Computed values

crystal	symmetry	case	theory	remark	result	measured
BaCu2Sb2Se6	P-1	As substituting for Se (next to 1 Cu and 2 Sb), 1 in 18	r2SCAN meta-GGA	-	ΔE_sub 1.30 eV	-
Ca2MgO3(001) surface	Immm, no. 71	film thickness 9.8 Å	HSE06 hybrid DFT	-	mean nearest-neighbor separation 2.193 Å; vertical distance between the film's topmost and bottommost nuclei 7.959 Å; shortest interatomic distance 2.072 Å	-
Nb4MoS10	R3m, no. 160	neutral vacancy on the S sublattice (site 1 of 10), 45-atom simulation cell	r2SCAN-L	-	density of states N(E) averaged over approximately EF ± 0.4 eV 0.554 states/eV per atom	-
Sc3CoAg2(010) surface	Cmmm, no. 65	film thickness 13.7 Å	r2SCAN meta-GGA	-	density of states N(E) averaged over approximately EF ± 0.2 eV 0.765 states/eV per atom	-
LuVO4	P2/c	-	HISS	-	theoretical band gap 4.00 eV	LuVO4 (I41/amd): band gap = 3.76 eV (optical absorption)
SrLa2P	R3m, no. 160	-	MACE-MPA-0 (machine-learned potential)	-	lowest optical-branch frequency at the BZ center (negative for an imaginary mode) 27.62 1/cm	-
TaRh2Zn(100) surface	I4/mmm, no. 139	film thickness 4.1 Å	HSE06 hybrid DFT	doubtful: it includes the strain energy of another functional's geometry	specific surface energy 2.32 J/m2	-
HfTiSnS6	-	neutral vacancy on the S sublattice (site 1 of 2) in a sheet, 36-atom simulation cell	HSE06 hybrid DFT	-	theoretical maximum gap around the Fermi energy 1.165 eV; theoretical energy gap between occupied and unoccupied states 1.165 eV	-